Y$_4$InAl$_2$N$_7$ (space group R3m), with the lattice vectors of Sc$_4$InAl$_2$N$_7$ by PBEsol0 => calculated energy gap 2.1 eV
Cd2Al2Se3Te2 (space group P-3m1) by SCAN => calculated energy gap 1.3 eV
AgCu$_2$AsSe$_4$ (space group I$\bar{4}$2m) by DFT-LDA => calculated energy gap 0.0 eV
AgAuBr$_2$Cl$_2$ (space group P$\bar{1}$), -3% (001) biaxial strain by HSE06+D3(BJ) => calculated energy gap 1.4 eV
Hf$_3$PbO$_8$ (space group Immm), -3% (001) biaxial strain, out-of-plane dimension fixed by HSE06 hybrid DFT => calculated energy gap 3.6 eV
chalcopyrite silver indium telluride, -1.6% (100) biaxial strain by M11 => calculated energy gap 5.1 eV [measured: unstrained AgInTe2 (I-42d): band gap = 1.04 eV]
ordered GaSb$_{0.25}$As$_{0.75}$ (space group P$\bar{4}$3m) by HSE06 hybrid DFT => calculated energy gap 0.8 eV [measured: GaSb0.25As0.75 (alloy, F-43m): band gap = 1.08 eV (film, 300 K, photoemission)]
YScCTe (space group P-6m2), on the lattice of YScCSe by HSE06 hybrid DFT => calculated energy gap 0.0 eV
SrB$_2$PtO$_6$ (space group R$\bar{3}$), under 6 GPa pressure by HSE06 hybrid DFT => calculated energy gap 4.1 eV
AuZn2AlTe4 (space group I-42m) by HISS => calculated energy gap 2.1 eV
AlSiP (space group P3m1), -3% (0001) biaxial strain by QSGW => calculated energy gap 1.5 eV
YC (space group R-3m), on the lattice of YB by HSE03 => calculated energy gap 0.0 eV
ordered Hf$_{0.5}$Ti$_{0.5}$O$_2$ (space group P2$_1$/m), with the lattice vectors of HfSnO$_4$ by DFT (PBEsol) => calculated energy gap 2.9 eV [measured: Hf0.5Ti0.5O2 (orthorhombic, Pbcn): optical gap = 3.42 eV (film, as deposited, indirect allowed transition, XPS Hf:Ti 0.48:0.52, optical absorption)]
chalcopyrite magnesium silicon arsenide, +1.5% (001) biaxial strain by v2-sregTM => calculated energy gap 1.2 eV [measured: unstrained MgSiAs2 (I-42d): band gap = 1.83 eV]
Ag$_2$PbBr$_4$ (space group C2/m) by HSE06 hybrid DFT => calculated energy gap 3.4 eV
Pb$_7$STe$_6$ (space group R$\bar{3}$m) by revPBE0+SOC => calculated energy gap 0.7 eV
ordered Bi$_2$Te$_{1.5}$S$_{1.5}$ (space group Pmn2$_1$) by DD-r2SCANH => calculated energy gap 1.2 eV [measured: Bi2Te1.5S1.5 (alloy, R-3m): band gap = 0.2 eV (ARPES at 10-80 K)]
rhombohedral perovskite potassium niobate by r2SCAN+rVV10 => calculated energy gap 2.7 eV
ZrNi$_2$Cu (space group I4/mmm) by HSE06 hybrid DFT => calculated energy gap 0.0 eV
Na$_2$YSbTe$_4$ (space group P2/m) by HSE06 hybrid DFT => calculated energy gap 1.4 eV
zinc telluride by HSE06 hybrid DFT => calculated energy gap 2.2 eV [measured: band gap = 2.26 eV]
PbHg$_2$Zn$_2$Se$_5$ (space group I$\bar{4}$m2) by HSE06 hybrid DFT => calculated energy gap 1.2 eV
VWAuPt (space group Pmmm) by HSE12s => calculated energy gap 0.0 eV
Zn$_7$S$_2$Se$_2$Te$_3$ (space group C2/m), with the lattice vectors of Sn$_7$S$_2$Se$_2$Te$_3$ by HSE06 hybrid DFT => calculated energy gap 0.5 eV
Ag$_2$Pt$_5$ (space group I4/mmm), with the lattice vectors of Ag$_2$Ru$_5$ by vdW-DF2 => calculated energy gap 0.0 eV
In3GaTe2Se2 (space group R3m), +0.75% shear strain between [1-100] and [11-20] by rVV10 (remark: doubtful: the gap is so narrow that the bands may be crossed or inverted) => calculated energy gap 0.1 eV
Pb$_2$SnSeTe$_2$ (space group Imm2) by DFT-LDA => calculated energy gap 0.0 eV
MgCaPt2Al2 (space group P-3m1) by r2SCAN meta-GGA => calculated energy gap 0.0 eV
ordered InAs$_{0.25}$Sb$_{0.75}$ (space group Pmm2), +2% (001) biaxial strain by mBJ (remark: doubtful: so small a gap may close between the k-points) => calculated energy gap 0.0 eV
ordered PtBr$_{2.5}$Cl$_{0.5}$I (space group Cm) by TASK => calculated energy gap 0.7 eV
ZrTiMo2Si4 (space group Pm) by r2SCAN+rVV10 => calculated energy gap 0.0 eV
LaYNi$_2$ (space group Pm) by HSE06 hybrid DFT => calculated energy gap 0.0 eV